Formula  Space group  Case  Theory  Cell volume per atom [Å^3/atom]  expt.
RbCdSb  P63/mmc  -  MACE-MPA-0+D3(BJ) (machine-learned potential)  35.9  -
Ag2PS3  Imm2  -  MACE-MPA-0 (machine-learned potential)  21.7  Ag2PS3 (P212121): volume = 20.21 Å³/atom (diffraction)
Cs2LiAlCl6  Fm-3m  -  r²SCAN+D4  25.3  -
TaTiCrRu  P4mm  -  PBEsol  14.3  -
Zr2HfGeO8  I-4  -  vdW-DF2  11.7  -
Zn3Pb3Se5Te  P3m1  -  r²SCAN  30.6  -
BaYF5  P4/mmm  -  r²SCAN+D3(BJ)  14.0  -
zinc-blende ZnS  -  -  r²SCAN  19.5  volume = 19.78 Å³/atom (diffraction)
YMgAl  P-62m  -  r²SCAN  23.4  -
Ba3P2  P-3m1  -  LDA  33.5  -
V  Pm-3n  -  r²SCAN  13.5  V (Im-3m): volume = 13.83 Å³/atom (diffraction)
HfNb5Pd2  Immm  +2% isotropic strain within the (100) plane  r²SCAN+SOC  17.7  -
Mg2SiS4  I-42m  -  r²SCAN  23.4  -
ScInN2  Amm2  -  PET-OMAD-S (machine-learned potential)  11.9  -
NbOFBr2  C2  -  rVV10  23.2  -
SrPtAl2  R-3m  -  PBEsol  22.5  -